{"compound": "Co3NiSi8", "space_group": "I4/mmm", "system": "(001) in-plane biaxial strain of +1%", "method": "PBE", "cell volume per atom [Å³/atom]": 13.1}
{"compound": "tetragonal pentatungsten trisilicide", "system": "-1% uniaxial strain parallel to [001]", "method": "PBEsol", "cell volume per atom [Å³/atom]": 14.1}
{"compound": "Ag3Cu3In2", "space_group": "Pmm2", "method": "LDA", "cell volume per atom [Å³/atom]": 15.2}
{"compound": "ZrSi2 (zirconium disilicide)", "space_group": "Cmcm", "method": "PBE", "cell volume per atom [Å³/atom]": 16.8, "expt.": "volume 16.79 Å³/atom (diffraction)"}
{"compound": "NbRuN2", "space_group": "P-6", "system": "P = 3 GPa", "method": "PET-OMat-S (machine-learned potential)", "cell volume per atom [Å³/atom]": 11.1}
{"compound": "Ti3C2", "space_group": "R3m", "system": "(0001) in-plane biaxial strain of +2%", "method": "PBE", "cell volume per atom [Å³/atom]": 12.5}
{"compound": "SrCaSTe", "space_group": "R3m", "system": "+2% uniaxial strain parallel to [0001]", "method": "revTPSS", "cell volume per atom [Å³/atom]": 30.1}
{"compound": "Sc2AlInN4", "space_group": "Pmm2", "system": "(001) in-plane biaxial strain of -2.4%", "method": "SevenNet-l3i5 (machine-learned potential)", "cell volume per atom [Å³/atom]": 10.9}
{"compound": "rutile titanium dioxide", "space_group": "P42/mnm", "method": "PET-MAD-S 1.6 (machine-learned potential)", "cell volume per atom [Å³/atom]": 10.4, "expt.": "volume 10.41 Å³/atom (diffraction)"}
{"compound": "Al4PAs3", "space_group": "P-43m", "system": "-2% uniaxial strain parallel to [001]", "method": "r²SCAN", "cell volume per atom [Å³/atom]": 22.2}
{"compound": "ellisite (Tl3AsS3)", "space_group": "R3m", "method": "PET-OMAD-S (machine-learned potential)", "cell volume per atom [Å³/atom]": 25.6, "expt.": "volume 26.41 Å³/atom (diffraction)"}
{"compound": "Ta3S4", "space_group": "C2/m", "system": "-1% uniaxial strain parallel to [100]", "method": "PET-OMat-S (machine-learned potential)", "cell volume per atom [Å³/atom]": 17.5}